compound  space group  system  functional  remark  result  experimental value
Co$_3$NiSi$_8$  Pm-3m, #221  Ru$_\text{Ni}$, 1 out of 4  PW91  -  DOS within ~0.4 eV of E$_F$ 0.327 states/eV per atom  -
InAlPAs  Cc  neutral As-on-P antisite, 32-atom cell, from the pure elements  DFT (PBEsol)  -  formation energy 0.19 eV  -
CuBiOTe  P4/nmm  (100) surface, 8.0 Å film  MACE-MPA-0 (machine-learned potential)  -  surface energy 0.26 J m-2  -
Ge$_3$N$_8$Si$_3$  Pm, #6  V$_\text{Si}^{0}$ (site 3 of 3), 28-atom host supercell, chemical potentials taken from the elemental phases  DFT (PBEsol)  doubtful: the run may have ended in a false, metastable or unconverged electronic or spin state  formation energy 11.71 eV  -
Hg$_3$MgS$_4$  P3m1, #156  -  DFT (PBEsol)  -  mean atomic volume 24.7 Å³ per atom  -
Cd  I4/mmm, #139  -  PET-OMat-S (machine-learned potential)  -  mean atomic volume 23.2 Å³ per atom  Cd (P63/mmc): volume = 21.59 Å³/atom (diffraction)
(010)-oriented AlGaLi$_2$O$_4$ surface  C2/m, #12  film thickness 7.2 Å  PBEsol+D3(BJ)  -  IP 5.86 eV  -
Sn2PtS6  P-3m1  neutral Sn-on-Pt antisite, 36-atom cell  PBE0@PBE  -  calculated largest gap near E$_F$ 2.014 eV; calculated highest occupied to lowest unoccupied eigenvalue gap 2.014 eV  -
In2BiGaO6  R3  -  PBE+D3(BJ)  -  reciprocal of the direction-averaged inverse hole effective mass 2.087 m_0  -
CW$_2$  Pbcn, #60  Cl$_\text{C}$, 1 out of 8  DFT-LDA  -  DOS within ~0.4 eV of E$_F$ 0.491 states/eV per atom  -
AuZr$_2$  I4/mmm, #139  -  r2SCAN meta-GGA  -  DOS within ~0.2 eV of E$_F$ 0.447 states/eV per atom; ⟨v$_F$⟩ 4.499 10⁵ m/s  -
AlAs$_2$GaInP  Pm, #6  -  rSCAN  doubtful: it includes the strain energy of another functional's geometry  mixing enthalpy with respect to Pm Ga$_2$AlPAs$_2$ and Pm In$_2$AlPAs$_2$ 3.839 meV/atom  -
(11-20)-oriented C$_2$SiTi surface  R3m, #160  film thickness 6.3 Å  DFT (PBEsol)  -  surface energy 2.12 J m-2  -
(100)-oriented Cd$_2$MgSe$_3$ surface  I-4m2, #119  film thickness 10.7 Å  PBE+D3(BJ)  doubtful: it includes the strain energy of another functional's geometry  surface energy 0.52 J m-2  -
(11-20)-oriented hcp Pt surface  -  film thickness 6.9 Å  RPBE  doubtful: it includes the strain energy of another functional's geometry  surface energy 1.73 J m-2  Pt (Fm-3m): mean surface energy = 2.28 J/m² (polycrystal)
CeIr$_9$La$_2$  R3m, #160  -  DFT-LDA  -  mixing enthalpy with respect to R-3m LaIr$_3$ and R-3m CeIr$_3$ 2.419 meV/atom  -
GeN$_8$Si$_5$  Pm, #6  Si$_\text{i}^{0}$, simulation box of 28 atoms  r2SCAN meta-GGA  -  largest atomic shift in the host crystal 0.265 Å  -
AlBrCuN  I2$_1$2$_1$2$_1$, #24  Li$_\text{i}^{0}$, biaxially strained by +1.6% in the (001) plane (ordered-cell indices), supercell of 32 atoms, chemical potentials of the pure elements  DFT-LDA  doubtful: it includes the strain energy of another functional's geometry  formation energy -0.46 eV  -
(10-10)-oriented hcp La surface  P6$_3$/mmc, #194  film thickness 9.5 Å  DFT (PBE)  -  calculated bandgap energy 0.00 eV  bulk La (fcc, Fm-3m): band gap = 0 eV (a metal, no gap)
(11-20)-oriented As$_4$Ga$_5$P surface  R3m, #160  film thickness 4.0 Å  DFT-LDA  -  electron affinity (EA) 3.80 eV  -
A15 AlNb$_3$  -  Hf$_\text{Nb}$, 1 out of 24  optB88-vdW  -  DOS within ~0.4 eV of E$_F$ 1.214 states/eV per atom  -
Pd2GeSi  Pmn21  (100) surface, 6.9 Å film  DFT (PBE)  -  surface energy 1.14 J m-2  -
(10-10)-oriented cinnabar HgTe surface  -  film thickness 9.6 Å  DFT (PBE)  -  avg. NN distance r$_{NN}$ 2.749 Å; extent of the slab's atomic coordinates along the surface normal 9.138 Å; minimum distance between any two atoms 2.710 Å  -
MnCo3  P4/mmm  (110) surface, 3.9 Å film  PET-OMat-S (machine-learned potential)  -  surface energy 2.26 J m-2  -
Zr2CN  P4/mmm  (110) surface, 11.6 Å film  PET-OMAD-S (machine-learned potential)  -  surface energy 1.58 J m-2  -
NbS$_3$SeW  P3m1, #156  As$_\text{S}$ (site 3 of 3), x_As = 8.33%  GFN1-xTB (tight binding)  -  DOS within ~0.4 eV of E$_F$ 0.632 states/eV per atom  -
MoSe$_4$W  Cm, #8  -  PET-OMat-S+D3(BJ) (machine-learned potential)  -  mean atomic volume 19.8 Å³ per atom  -
rutile TiO2  P42/mnm  -  DFT (PBEsol)  -  mean atomic volume 10.4 Å³ per atom  volume = 10.39 Å³/atom (diffraction)
(010)-oriented Cd$_2$MgTe$_3$ surface  Imm2, #44  film thickness 13.7 Å  HSE06@PBE  -  IP 5.95 eV  -
C$_4$Hf$_3$Ti  Pm-3m, #221  Si$_\text{C}$ (next to 4 Hf and 2 Ti), 1 out of 16  DFT (PBEsol)  -  DOS within ~0.4 eV of E$_F$ 0.164 states/eV per atom  -
Al$_8$As$_2$P$_3$Sb$_3$  P3m1, #156  As$_\text{Sb}^{0}$ (site 1 of 3), simulation box of 48 atoms  DFT (PBE)  -  mean radial displacement of the defect's first coordination shell (positive outward) -0.149 Å; largest atomic shift in the host crystal 0.156 Å  -
rhombohedral LaAlO3  R-3c  (11-20) surface, 5.4 Å film  DFT (PBEsol)  -  IP 5.87 eV  -